With OFR2, we obtain for RuCu4Al5 (space group P4/m) a volume of 12.9 Å³/atom. In experiments on RbPSe3 (P3121), the volume is 29.22 Å³/atom (100 K, diffraction). With HSE06 hybrid DFT, we obtain for RbPSe3 (space group Immm) a volume of 33.5 Å³/atom. Calculations on Cs2SCl4Br2 (space group I4/mmm) with DFT (PBEsol) yield a theoretical band gap of 1.85 eV. With HSE06 hybrid DFT, we obtain for Al4CS2O2 (space group Cmc21) a highest zone-centre vibration of the computed cell of 851.6 cm⁻¹. Calculations on TiFe4Au (space group F-43m) with MACE-MPA-0 (machine-learned potential) (remark: without LO-TO splitting) yield a highest zone-center phonon of 229 cm-1. With r2SCAN+rVV10, we obtain for trigonal Pb2SSnTe2 (space group P3m1, #156) (-0.8% equibiaxial strain in (0001)) a volume of 30.3 Å³/atom. Calculations on rhombohedral ordered SnSi1.5Ge0.5C2 (space group R3m, #160) (under an applied pressure of 6 GPa) with r2SCAN meta-GGA yield a lattice constant a of 3.370 Å, a lattice constant c of 42.53 Å, a density of 5.268 g/cm³ and a mean distance to the nearest neighbour of 1.987 Å. Calculations on monoclinic CsFrIn2S4 (space group C2, #5) with r2SCAN meta-GGA yield a mean electronic relative permittivity of 3.624 and a long-wavelength refractive index (mean over directions) of 1.904. With HISS, we obtain for trigonal CGe2PbSi2 (space group P3m1, #156) a theoretical band gap of 0.00 eV. With DFT (PBEsol), we obtain for Al2AsSb (space group P3m1) a hole mass (harmonic mean over directions) of 0.222 m_e, a shear modulus (Hill average) of 32.29 GPa, a Young's modulus (Hill average) of 82.32 GPa, an elastic constant C11 of 107.8 GPa and an elastic constant C12 of 41.18 GPa. Experiment gives MgSe (zinc blende, F-43m) a band gap of 4.05 eV (300 K). With HSE12, we obtain for NiAs-type magnesium selenide a theoretical smallest direct gap of 3.724 eV. With r2SCAN meta-GGA, we obtain for monoclinic Br4ClIn3Na2 (space group C2/m, #12) a highest zone-centre vibration of the computed cell of 171.1 cm⁻¹ and an energy of mixing from Na2In3Br5 and Na2In3Cl5 in the C2/m structure of 7.242 meV/atom. Calculations on monoclinic AlAsB5P5 (space group Pm, #6) with GFN1-xTB (tight binding) (remark: without LO-TO splitting) yield a highest zone-center phonon of 736 cm-1. With SevenNet-l3i5 (machine-learned potential), we obtain for orthorhombic Al2AsB2N3 (space group Pmm2, #25) (remark: doubtful: it relaxed to a cell whose proportions differ from the given one's by over 8%) a bulk modulus of 138 GPa. With DFT (PBEsol), we obtain for Ti4NbCo (space group P4/mmm) a magnetic moment of 0.03 μB/atom. Calculations on tetragonal Cd2InKSe4 (space group I-42m, #121) with DFT (PBEsol) (remark: doubtful: it relaxed to a cell whose proportions differ from the given one's by over 8%) yield an electron effective mass of 0.11 m_e. Calculations on Pb2Zn3S3Se2 (space group R3m) (on the lattice of Hg2Zn3S3Se2) with HISS+SOC yield a theoretical band gap of 1.21 eV. With DFT (PBEsol), we obtain for orthorhombic ordered Hg0.25Cd0.75O (space group Pmmm, #47) (remark: without LO-TO splitting) a highest zone-center phonon of 381 cm-1. With HSE06 hybrid DFT, we obtain for monoclinic Ga2S2Se (space group Cc, #9) (-1% equibiaxial strain in (001)) a lattice constant a of 11.34 Å, a lattice constant b of 6.616 Å, a lattice constant c of 7.230 Å, a density of 4.033 g/cm³, a mean distance to the nearest neighbour of 2.274 Å and a shortest distance from Ga to its first shell of neighbours of 2.205 Å. Calculations on trigonal Pt3S8Zr (space group P-3m1, #164) (in the Hf3ZrS8 lattice) with HSE06+D3(BJ) yield a lowest optical phonon at the zone centre (negative if imaginary) of -89.99 cm⁻¹. With WC, we obtain for trigonal ordered HgS0.25Se0.75 (space group P3m1, #156) (in the Cd4SSe3 lattice) a theoretical band gap of 0.00 eV. Calculations on cubic Ca6S8Zr (space group Fm-3m, #225) with PET-OMat-S (machine-learned potential) (remark: without LO-TO splitting) yield a highest zone-center phonon of 296 cm-1. With DFT-LDA, we obtain for orthorhombic Cu2Se2SiTe2Zn (space group Fmm2, #42) a lowest optical phonon at the zone centre (negative if imaginary) of 53.25 cm⁻¹. Measurements on BiNbO4 (P-1) find a volume of 13.55 Å³/atom (diffraction). Calculations on BiNbO4 (space group Cmc21) with AM05 yield a volume of 14.1 Å³/atom. With r2SCAN meta-GGA, we obtain for monoclinic ordered Ti2Si0.5Sn0.5 (space group C2/m, #12) (in the Ti4AlSn lattice) a density of states within about 0.2 eV of the Fermi level of 0.819 states/eV per atom, a Drude plasma energy (mean over directions) of 3.608 eV and a resistivity times mean free path, ρλ (mean over directions) of 13.67 10⁻¹⁶ Ω m². Calculations on tetragonal BCoPtY2 (space group P4/mmm, #123) (+1.5% equibiaxial strain in (110)) with DFT (PBEsol) yield a density of states within about 0.2 eV of the Fermi level of 0.655 states/eV per atom, an energy relative to the unstrained cell of 5.226 meV/atom and a mean in-plane stress, positive in tension of 3.057 GPa. With r2SCAN+rVV10, we obtain for tetragonal Ag8Pd (space group I4/mmm, #139) a formation energy of -0.04 eV/atom. Calculations on monoclinic MoTaW2 (space group C2/m, #12) with EAM (force field) yield a shear modulus (Hill average) of 123.3 GPa, a Young's modulus (Hill average) of 320.5 GPa, a Poisson's ratio (Hill average) of 0.300, a longitudinal speed of sound in a polycrystal of 5.118 km/s, a transverse speed of sound in a polycrystal of 2.737 km/s and an elastic Debye temperature of 359.3 K. Calculations on cubic Ta2TiW (space group Fm-3m, #225) with PBEsol+DMFT yield a largest lasting moment of a d shell in the paramagnet of 0.316 μB, a largest instantaneous moment of a d shell of 1.643 μB and a mass enhancement of the quasiparticles of 1.115. With DFT (PBEsol), we obtain for cubic tribarium silicate (space group P-43m, #215) an electron effective mass of 0.41 m_e. Calculations on orthorhombic AuLaSSrTe2 (space group Cmcm, #63) (+0.8% equibiaxial strain in (001)) with r2SCAN meta-GGA yield an energy relative to the unstrained cell of 1.022 meV/atom and a mean in-plane stress, positive in tension of 0.687 GPa. With TASK, we obtain for triclinic ordered InSe2.5S0.5 (space group P1, #1) (+2% axial strain in the [001] direction) a theoretical band gap of 1.40 eV.